First-principles data

compound & space group & system & functional & remark & result & experiment \\
\hline
LaPt2Sn & R-3m, rhombohedral & - & WC+SOC & - & average DOS within approximately ±0.2 eV of the Fermi level 0.516 states/eV per atom & - \\
KSnH & Ama2, orthorhombic & - & DFT (PBEsol) & - & cell volume per atom 26.6 Å3/atom & - \\
K2TiF4Cl2 & C2/m, monoclinic & - & DFT (PBEsol) & - & elastic Debye temperature θD 238.8 K & - \\
AgRuAu2 & I-4m2 & - & SevenNet-0 (machine-learned potential) & doubtful: it relaxed to a cell whose proportions differ from the given one's by over 8% & heat of formation 0.40 eV per atom & - \\
NbRhCo2Ni2 & Imm2 & - & MS1 & doubtful: it includes the strain energy of another functional's geometry & heat of formation -0.24 eV per atom & - \\
LaCu2InO4 & P-3m1, trigonal & +3% biaxial strain in the (0001) plane, other dimensions held & hybrid DFT (HSE06) & without LO-TO splitting & highest phonon wavenumber at q = 0 (without LO–TO splitting) 672 cm-1 & - \\
K2NaAs & F-43m & - & PBE0-1/3 & - & computed direct band gap 2.355 eV & - \\
MgZn2O3 & P3m1 & - & DFT (r2SCAN) & - & cell parameter a 3.227 Å; unit-cell parameter c 7.875 Å; mass density 4.747 g cm⁻³; avg. NN distance rNN 1.969 Å; shortest Zn nearest-neighbour distance 1.972 Å; distance from Zn to its farthest first-shell neighbor 1.983 Å & - \\
KAlTe2 & C2/c, monoclinic & - & hybrid DFT (HSE06) & - & computed direct band gap 3.089 eV & - \\
α-Si3N4 & - & +4.5% biaxial strain in the (11-20) plane, other dimensions held & DFT (r2SCAN) & - & computed bandgap 4.74 eV & unstrained Si3N4 (P31c): optical gap 5.6 eV (powder, diffuse reflectance edge) \\
Ge2MnSe4 & R-3m, rhombohedral & - & rVV10 & - & average DOS within approximately ±0.2 eV of the Fermi level 0.512 states/eV per atom; Hill-averaged shear modulus GH 15.56 GPa; modulus of elasticity (Hill average) 39.98 GPa; stiffness matrix element C11 75.28 GPa; stiffness matrix element C12 13.70 GPa; stiffness matrix element C13 19.46 GPa & - \\
RbAuSe & Cmcm, orthorhombic & on the lattice of CsAuSe & vdW-DF-C09 & - & computed direct band gap 2.008 eV & - \\
Co3RhFe2Ga2 & Fmmm, orthorhombic & - & DFT (r2SCAN) & - & average distance from Rh to its 8 nearest neighbors 2.507 Å & - \\
K2HgSiS4 & I-42m, tetragonal & - & MS1 & - & heat of formation -0.81 eV per atom & - \\
TiNi4Al5 & P4/mmm, tetragonal & - & PET-OMat-S (machine-learned potential) & - & bulk modulus B0 145 GPa & - \\
rutile-type RuO2 & - & -2.25% biaxial strain in the (001) plane, other dimensions held & DFT (r2SCAN) & without LO-TO splitting & highest phonon wavenumber at q = 0 (without LO–TO splitting) 785 cm-1 & unstrained RuO2 (rutile, P42/mnm): highest zone-centre phonon 716 cm⁻¹ (single crystal, B2g, highest of Raman-active modes only, Raman scattering) \\